Computed values

tetragonal NdZnSbO [P4/nmm]
functional: DFT (r2SCAN)
bulk elastic modulus: 70 GPa

alpha-PbO2-type TiO2
functional: DFT (r2SCAN)
bulk elastic modulus: 229 GPa
lab value: bulk modulus 258 GPa (powder)

tetragonal Ti3Si [P42/n]
functional: DFT (r2SCAN)
bulk elastic modulus: 133 GPa

cubic PtBiSb [P213]
functional: DFT-PBEsol
bulk elastic modulus: 107 GPa